We ran PBEsol on SnGa₂MgN₄ (space group Pmm2) ([010] axis strained uniaxially by -2.4%) and found that its calculated E_gap is 0.47 eV.
When WPO₄ (space group Cmcm) (under 15 GPa pressure) is calculated with PBEsol (remark: doubtful: a missing or small moment may come from starting with too little spin, or none), the calculated E_gap is 0.00 eV.
When VNbO₄ (space group Pmn2₁) is calculated with HISS (remark: doubtful), the calculated E_gap is 2.49 eV.
We ran N12-SX on PbZnS2 (space group P4/mmm) and found that its calculated E_gap is 0.00 eV.
We ran HSE06 on ScCu2Co (space group P4/mmm) and found that its calculated E_gap is 0.00 eV.
When WNbGe (space group P4/nmm) is calculated with PBEsol, the calculated E_gap is 0.00 eV.
We ran GFN1-xTB (tight binding) on VMo3S7Se (space group Cm) (on the lattice of TaMo3S7Se) and found that its calculated E_gap is 0.00 eV.
We ran PBEsol+DMFT on CuS (space group P2₁/c) (at the lattice parameters of AuS) and found that its calculated E_gap is 0.00 eV.
We ran rSCAN on Fe₂TeS₆ (space group P4₂/mnm) and found that its calculated E_gap is 0.00 eV.
When IrCoLaAsP (space group C222) is calculated with HSE06, the calculated E_gap is 0.00 eV.
We ran PBEsol on TiLa₅Se₄ (space group I4/m) and found that its calculated E_gap is 0.00 eV.
We ran DSH on C₁₂H₁₆CdN₂S₈ (space group C2/m) (-0.8% (010) biaxial strain) and found that its calculated E_gap is 3.61 eV.
When GaIn₂Sb₃ (space group C2/m) (Immm-type ordering) is calculated with HSE12s, the calculated E_gap is 0.00 eV.
We ran LDA on Sn₂Pd₉Hf (space group P4/mmm) and found that its calculated E_gap is 0.00 eV.
In experiments on unstrained AgSbS2 (phase not stated), the band gap is 1.73 eV. When AgSbS₂ (space group Pnma) (+1% (010) biaxial strain) is calculated with OFR2, the calculated E_gap is 1.24 eV.
When Ni3Cu7 (space group C2/m) is calculated with SOGGA11, the calculated E_gap is 0.00 eV.
We ran AM05 on Cu₂Ni₃ (space group R-3m) and found that its calculated E_gap is 0.00 eV.
When unstrained Cu3PSe4 (Pmn21) is measured, the band gap is 1.35 eV (optical band gap). We ran HSE06 on Cu₃PSe₄ (space group Pmn2₁) ([100] axis strained uniaxially by +3%) (remark: doubtful: the result may owe much to the strain of another method's geometry) and found that its calculated E_gap is 1.09 eV.
We ran HISS+SOC on Zr₃TiC₂Ga₂ (space group P3m1) and found that its calculated E_gap is 0.00 eV.
When AuRbCs₄O₂Te (space group P4/mmm) is calculated with RS-DDH, the calculated E_gap is 3.10 eV.
We ran MS1 on Gd₂CN₂O₂ (space group P-3m1) (-0.75% (0001) biaxial strain) and found that its calculated E_gap is 3.82 eV.
When RhRu₅ (space group C2/m) (-2.4% (001) biaxial strain) is calculated with HSE06, the calculated E_gap is 0.00 eV.
When Pt₆GeSi₂ (space group Fmmm) is calculated with rSCAN, the calculated E_gap is 0.00 eV.
When CuAgBa₂Te₂F₂ (space group P-4m2) is calculated with DD-RSH-CAM, the calculated E_gap is 2.89 eV.